First-principles data

[HSE] TiV4W (F-43m), -1% biaxial strain in the (001) plane: volume = 14 Å³/atom
[HSE] In2Sc3YN6 (No. 156): volume = 12 Å³/atom
[r2SCAN+D3(BJ)] SeO2 (Pmc21): volume = 14 Å³/atom; vs experimental value: SeO2 (P42/mbc): volume = 14.75 Å³/atom (286 K, diffraction)
[SevenNet-0 (machine-learned potential)] Ge3Si2C (No. 156), (10-10) plane strained biaxially by -1%: volume = 18 Å³/atom
[vdW-DF2] GaKGeS4 (No. 82): volume = 28 Å³/atom
[HSE] InCuNi2 (No. 123): volume = 13 Å³/atom
[HISS] Ga3InAsSb3 (No. 156): volume = 28 Å³/atom
[LDA] Li2K2SeTe (No. 99), -2.4% [110] uniaxial strain: volume = 25 Å³/atom
[HSEsol] Hg2ZnAu6Pt3 (No. 35), (100) plane strained biaxially by -2%: volume = 16 Å³/atom
[MACE-MPA-0 (machine-learned potential)] silver plumbite (Ag2PbO2) (No. 15): volume = 19 Å³/atom; vs experimental value: volume = 17.30 Å³/atom (diffraction)
[CHGNet 0.3.0 (machine-learned potential)] Mg2SeTe (P3m1): volume = 31 Å³/atom
[r²SCAN] AlLuSi2O7 (No. 5): volume = 11 Å³/atom
[PET-MAD-S 1.6 (machine-learned potential)] In7As2Sb5 (R3m), +1.5% uniaxial strain along [11-20]: volume = 33 Å³/atom
[LDA] NiCu3Ag2 (P-3m1), +2% uniaxial strain along [0001]: volume = 13 Å³/atom
[r²SCAN] Rh2FeNb3 (No. 123) (remark: doubtful): volume = 15 Å³/atom
[LDA] Zr2Ta2Au (I4/mmm): volume = 19 Å³/atom
[r²SCAN] Sn2GeC5 (No. 6): volume = 16 Å³/atom
[N12] Mo3RuNb4 (No. 123): volume = 16 Å³/atom
[GGA-PBEsol] Al2InSbAs2 (No. 156): volume = 27 Å³/atom
[SevenNet-l3i5 (machine-learned potential)] RuV3 (No. 71): volume = 14 Å³/atom
[r²SCAN] HgCd3Zn2O6 (No. 1): volume = 15 Å³/atom
[r2SCAN+D3(BJ)] TiCdLiNaO4 (No. 82): volume = 13 Å³/atom
[PET-OMat-S (machine-learned potential)] Cu2NiSi (No. 119): volume = 11 Å³/atom
[LDA] ZnMgSe2 (No. 31): volume = 24 Å³/atom
[r2SCAN+rVV10+SOC] OsYNaH6 (No. 216): volume = 10 Å³/atom
[r²SCAN] ZnMnNiSr (No. 160): volume = 22 Å³/atom
[HSE] RhCdTlCl6 (No. 149), (10-10) plane strained biaxially by -1%: volume = 29 Å³/atom
[GGA-PBEsol] In2Ga3S2 (No. 166): volume = 20 Å³/atom
[r²SCAN] SnYLaSe (No. 160): volume = 30 Å³/atom
[PET-OMat-S (machine-learned potential)] KNa2Au3SbP (R3m), -1.6% biaxial strain in the (0001) plane: volume = 25 Å³/atom
[LDA] AlPtCoMn (No. 216): volume = 13 Å³/atom
[PET-OMat-S (machine-learned potential)] CoPt8 (I4/mmm), at 10 GPa: volume = 15 Å³/atom